Simulation summary

The (110) surface of thortveitite-type In2Ge2O7 (space group C2/m) (10.6 Å film) was studied in HSE06@PBE, where its computed lowest direct band-gap energy E_dir equals 3.375 eV. In the lab, bulk In2Ge2O7 (C2/m) shows a band gap of 4.43 eV.
Within PBE0+D3(BJ)-ATM, CaCdGeP2 (space group P6_3mc, no. 186) is found to have a computed lowest direct band-gap energy E_dir of 1.195 eV.
The (11-20) surface plane of ordered Si0.5Ge0.25Sn0.25 (space group R3m, no. 160) (d_slab = 4.1 Å, hydrogen termination) was studied in DFT-HSE06, where its computed lowest direct band-gap energy E_dir equals 2.774 eV.
Within DFT-PBE, the (11-20) surface plane of ordered Mg0.5Zn0.5O (space group R-3m, no. 166) (slab thickness = 7.5 Å) is found to have a computed lowest direct band-gap energy E_dir of 0.821 eV. Measurements on Mg0.5Zn0.5O (alloy, P63mc) find a band gap of 4.5 eV (film).
Within HSE06@PBE, the (100) surface of In2AlAs3 (space group I-4m2) (4.2 Å film) is found to have a computed lowest direct band-gap energy E_dir of 2.262 eV.
Within DFT (LDA), Ga3PAs2 (space group Imm2, no. 44) is found to have a computed lowest direct band-gap energy E_dir of 0.825 eV.
Within HSE03, the (10-10) surface plane of Pb3STe2 (space group P-3m1, no. 164) (slab thickness = 15.6 Å) is found to have a computed lowest direct band-gap energy E_dir of 0.859 eV.
The (11-20) surface plane of Al3P2As (space group P3m1, no. 156) (slab thickness = 5.9 Å) was studied in HSE06@PBE, where its computed lowest direct band-gap energy E_dir equals 1.121 eV.